Computed values

With WC, we obtain for Na5AuCl4 in C2/m (remark: doubtful: it includes the strain energy of another functional's geometry) an energy of formation of -1.53 eV per atom.
With DFT-LDA, we obtain for CdMn3Se2Te2 in R3m (at 1 GPa) (remark: not the ground state) a density of states within about 0.2 eV of the Fermi level of 0.383 states/eV per atom, a spin polarisation near the Fermi level of -71.42 % and a largest spin moment on one atom of 4.737 μB.
In the lab, K2SrTa2O7 (I4/mmm) shows a volume of 14.42 Å³/atom (diffraction). Calculations on K2SrTa2O7 in I4/mmm with MS2 yield a volume of 14.4 Å³ per atom.
Experiment gives As2Te3 (C2/m) a volume of 28.47 Å³/atom (diffraction). With vdW-DF-C09, we obtain for β-arsenic telluride in R-3m, no. 166 a volume of 28.1 Å³ per atom.
Calculations on Sn3VSe3Te5 in P3m1, no. 156 (in the unit cell of Mo3VSe3Te5) with HSE yield a net moment of 0.12 μB per atom.
Calculations on Ga2Al2NAs3 in Cm, no. 8 (in the unit cell of Ga2Al2NP3) with HSE12s yield a computed smallest direct gap of 0.343 eV.
Calculations on C8H6Se2 in P2_1/c, no. 14 (pressure: 3 GPa) with PBEsol+D3(BJ) yield a computed smallest direct gap of 2.149 eV.
With DD-RSH-CAM, we obtain for RbMgAuTe2 in I-4m2 (on the lattice of RbMgAgTe2) a computed smallest direct gap of 2.005 eV.